First-principles data

With hybrid DFT (HSE06), we obtain for La₃SnC (space group I4mm, no. 107) (remark: doubtful: it includes the strain energy of another functional's geometry) a formation enthalpy of -0.35 eV per atom. With hybrid DFT (HSE06), we obtain for Rh5Sb3 (space group Cmmm) a formation enthalpy of -0.45 eV per atom. Calculations on MgZn₂O₃ (space group I4/mmm, no. 139) with DFT (PBEsol) yield a wavenumber of the lowest-lying optical phonon at the Brillouin zone centre (negative if imaginary) of 124.2 cm-1, a direction-averaged lattice contribution to the thermal conductivity at room temperature of 12.52 W/m·K, a lattice thermal conductivity perpendicular to the c axis at room temperature of 13.69 W/m·K and a lattice thermal conductivity (κxx + κyy + κzz)/3 at room temperature with one isotope per element of 12.70 W/m·K. With hybrid DFT (HSE06), we obtain for Heusler MnCo₂Si (biaxial ε∥ = +1%, (001) plane) a calculated band gap of 0.00 eV. Experiment gives unstrained MnCo2Si (full-Heusler, Fm-3m) a band gap of 0 eV (metallic, no gap). With DFT (r2SCAN), we obtain for BaPb₂Te₃ (space group P-3m1, no. 164) a hole effective mass (harmonic mean over directions) of 0.324 m0. Calculations on MgHg₅S₃Se₃ (space group P3m1, no. 156) with hybrid DFT (HSE06) yield a calculated band gap of 0.41 eV. With r2SCAN+D3(BJ), we obtain for 1T-platinum disulphide (space group P-3m1, no. 164) a calculated band gap of 0.74 eV. Experimentally, PtS2 (P-3m1) has a band gap of 0.7 eV (powder, quoted from Hulliger). Calculations on Ba₃As₃P₃N₈O₆ (space group P1, no. 1) with DFT (PBEsol) (remark: doubtful: the cell isn't fully relaxed) yield an aggregate compressional wave velocity VP of 5.290 km s⁻¹, a speed of sound (shear waves, polycrystal) of 2.978 km s⁻¹ and a θD from elastic constants of 410.9 K.